Calculated properties

formula, space group, case, method, result, lab value
TaRh, Pmma, -, PET-MAD-S 1.6 (machine-learned potential), formation energy -0.47 eV/atom, -
PdTe5, C2/m, -2% biaxial strain in the (001) plane, PET-OMat-S (machine-learned potential), "energy relative to the unstrained cell 3.219 meV/atom; mean in-plane stress, positive in tension -0.865 GPa", -
F6Na3Sc, Fm-3m, -, r²SCAN, median energy of the optical transitions 11.97 eV, -
CeN, Fm-3m, +1% biaxial strain in the (111) plane, PBEsol, volume 15.7 Å³/atom, unstrained CeN (Fm-3m): volume 15.73 Å³/atom (diffraction)
ordered Ga0.5Al0.5P, C2/m, -, r²SCAN, volume 20.7 Å³/atom, -
Ba5Ga5Sn, P-6m2, -1.2% biaxial strain in the (0001) plane, r²SCAN, strain normal to the (0001) plane 0.732 %, -
Mg2PbSn2Te5, I4mm, +3% uniaxial strain along [110], r²SCAN, calculated smallest direct gap 0.782 eV, -
O5W2, C2/c, -2% biaxial strain in the (001) plane, AM05, volume 11.5 Å³/atom, -
Al3NiPdPtZr3, P-6, -, HSE06, density of states within about 0.4 eV of the Fermi level 0.292 states/eV per atom, -
Al3AuO6, P-1, at 2 GPa, HSE06, calculated band gap 3.48 eV, -
AlCo3U2, P63/mmc, -, SevenNet-0 (machine-learned potential), volume 14.5 Å³/atom, -
Hf2Si3C5, I-4m2, -, MACE-MPA-0 (machine-learned potential), bulk modulus 178 GPa, -
CaIrGa6, P4/mmm, -, MACE-MPA-0 (machine-learned potential), shear modulus (Hill average) 27.58 GPa; Young's modulus (Hill average) 72.77 GPa; elastic constant C11 96.09 GPa; elastic constant C12 39.55 GPa; elastic constant C13 57.12 GPa; elastic constant C33 112.4 GPa, -
La2MgO6Zr, R-3, +1.5% biaxial strain in the (0001) plane, r²SCAN, onset of strong absorption (10 per μm) 5.103 eV; reflectance at 589 nm 13.60 %; refractive index at 589 nm 2.168; extinction coefficient at 589 nm 0.000; refractive index at 193 nm 2.427; extinction coefficient at 193 nm 1.016, -
AgCu4Ga2LiS8, Amm2, +1% biaxial strain in the (010) plane, r²SCAN, longest distance from Ga to its first shell of neighbours 2.309 Å; strain normal to the (010) plane -1.197 %, -
GaPt3Y4, Pmm2, -2% biaxial strain in the (001) plane, r²SCAN, volume 22.1 Å³/atom, -
H8N2Pb4S2, C2/c, -, HSE06, calculated band gap 2.20 eV, -
AsMnPd5, P4/mmm, spins 120° spiral, LDA, density of states within about 0.4 eV of the Fermi level 0.439 states/eV per atom; largest spin moment on one atom 3.994 μB, -
Ta6NbMo5, Immm, -, PBEsol, lowest optical phonon at the zone centre (negative if imaginary) 114.3 cm⁻¹, -
AgCNSe, Pnnm, -2.4% biaxial strain in the (010) plane, PBEsol, electron effective mass 0.50 m_e, -
ordered PbS0.75Te0.25, C2/m, +1.5% uniaxial strain along [100], HSE06, lattice constant a 14.55 Å; lattice constant b 4.286 Å; lattice constant c 7.427 Å; density 7.657 g/cm³; mean distance to the nearest neighbour 3.008 Å; shortest distance from Te to its first shell of neighbours 3.152 Å, -
Fe7Ni, Pmmm, -0.75% biaxial strain in the (001) plane, HSE06, calculated band gap 0.00 eV, -
C5GeSi4Sn2, Pmm2, at 5 GPa, r²SCAN, calculated band gap 0.00 eV, -
AgCu, R-3m, +1.5% uniaxial strain along [0001], MEAM (force field), volume 14.7 Å³/atom, -